Calculated properties

formula  space group  case  method  remark  result  measured
MnFe<sub>2</sub>Co<sub>8</sub>Ni  Cmm2, No. 35  under biaxial strain of -1.2% in the (001) plane  SevenNet-l3i5 (machine-learned potential)  -  atomic volume 11.2 Å^3/atom  -
Ga4PN3  P-43m  -  PET-MAD-S 1.6 (machine-learned potential)  -  E<sub>f</sub> -0.43 eV atom⁻¹  -
Na2InGa  F-43m  -  DFT (PBEsol)  -  B<sub>0</sub> 28 GPa  -
NbSi<sub>3</sub>C<sub>2</sub>Ge<sub>2</sub>  Cm, No. 8  -  GFN1-xTB (tight binding)  without LO-TO splitting  maximum zone-center phonon frequency (no LO-TO splitting) 820 cm⁻¹  -
YIn2AlO6  R3  -0.8% uniaxial strain along [0001]  MACE-MPA-0+D3(BJ) (machine-learned potential)  -  atomic volume 12.1 Å^3/atom  -
wurtzite silicon carbide  -  -  DFT (PBE)  -  shear modulus (VRH average) 185.1 GPa; VRH Young's modulus 430.6 GPa; single-crystal elastic constant C11 493.9 GPa; single-crystal elastic constant C12 100.8 GPa; single-crystal elastic constant C13 48.46 GPa  SiC (phase not stated): shear modulus = 200 GPa (ceramic); SiC (α, P63mc): Young's modulus = 483 GPa (single crystal, whisker, vendor data)
ordered InSe<sub>0.5</sub>S<sub>0.5</sub>  P-3m1, No. 164  under biaxial strain of -4.5% in the (0001) plane  PET-OMAD-S+D3(BJ) (machine-learned potential)  -  lowest q = 0 optical phonon frequency ν<sub>opt</sub> (minus sign if imaginary) 14.49 cm⁻¹  -
alpha-cristobalite SiO2  P41212  -  WC  -  energy difference ΔE with respect to the C2221 phase -9.60 meV atom⁻¹  -
Al4TeSeS2  P3m1  at 3 GPa  PET-OMAD-S+D3(BJ) (machine-learned potential)  -  atomic volume 21.6 Å^3/atom  -
CuAu-ordered Ga<sub>0.5</sub>Al<sub>0.5</sub>As  -  -  LDA (VWN)  -  theoretical band gap E<sub>g</sub> 0.65 eV  -
Hf<sub>2</sub>ZrS<sub>6</sub>  R-3, No. 148  under biaxial strain of +2% in the (0001) plane  vdW-DF-cx  -  lowest q = 0 optical phonon frequency ν<sub>opt</sub> (minus sign if imaginary) 53.14 cm⁻¹  -
LiAsCr4O8  I-4m2  +0.5% biaxial strain in the (001) plane  PET-OMat-S (machine-learned potential)  -  atomic volume 11.3 Å^3/atom  -
InBN<sub>2</sub>  Cm, No. 8  -  PET-OMAD-S (machine-learned potential)  doubtful: it includes the strain energy of another functional's geometry  E<sub>f</sub> -0.14 eV atom⁻¹  -
pyrochlore Lu2Hf2O7  Fd-3m  -  DFT (PBEsol)  -  electron band mass 0.52 m₀  -
TaSiC<sub>2</sub>  P3m1, No. 156  -  DFT (PBE)  -  atomic volume 12.4 Å^3/atom  -
Si<sub>3</sub>CGe<sub>2</sub>  P3m1, No. 156  under biaxial strain of -3% in the (0001) plane  GFN1-xTB (tight binding)  -  electronic DOS in a window of about ±0.2 eV centered on the Fermi energy 0.142 states/eV per atom; energy relative to the unstrained structure 18.57 meV atom⁻¹; average in-plane stress (σ<sub>xx</sub> + σ<sub>yy</sub>)/2 (tensile > 0) -5.327 GPa  -
In<sub>2</sub>AlN<sub>3</sub>  Imm2, No. 44  ε_[001] = -3.6%, uniaxial  DFT (PBEsol)  -  first-shell Al bond distance (max.) 1.945 angstrom; average transverse strain 1.424 %  -
CdSc<sub>2</sub>O<sub>4</sub>  Fd-3m, No. 227  -  DFT (PBE)  -  density 4.710 g/cm^3; average nearest-neighbor distance ⟨d<sub>NN</sub>⟩ 2.149 angstrom; lattice parameter along the a axis 9.090 angstrom; mean bond length between the Sc site and its 6 nearest neighbours 2.138 angstrom  -
epsilon-Cu3Sn  Pmmn  -2.4% biaxial strain in the (001) plane  r2SCAN+rVV10  -  atomic volume 13.7 Å^3/atom  unstrained Cu3Sn (Pmmn): volume = 14.05 Å³/atom (diffraction)
Sc2CaS4  Fd-3m  -  PET-OMAD-S+D3(BJ) (machine-learned potential)  -  atomic volume 22.5 Å^3/atom  Sc2CaS4 (Pnma): volume = 20.63 Å³/atom (diffraction)
EuPt4B  P6/mmm  -  PBE+U  -  max. atomic spin moment m<sub>s</sub> 6.700 Bohr magnetons  -
KLiH2S2  P-4m2  at 16 GPa  DFT (PBEsol)  -  atomic volume 12.6 Å^3/atom  -
GeTi<sub>3</sub>O<sub>8</sub>  C2/m, No. 12  -  MACE-MPA-0 (machine-learned potential)  -  atomic volume 10.4 Å^3/atom  -
LaB6  Pm-3m  -  DFT (LDA)  without LO-TO splitting  maximum zone-center phonon frequency (no LO-TO splitting) 1292 cm⁻¹  highest zone-centre phonon = 1234 cm⁻¹ (powder, Raman scattering)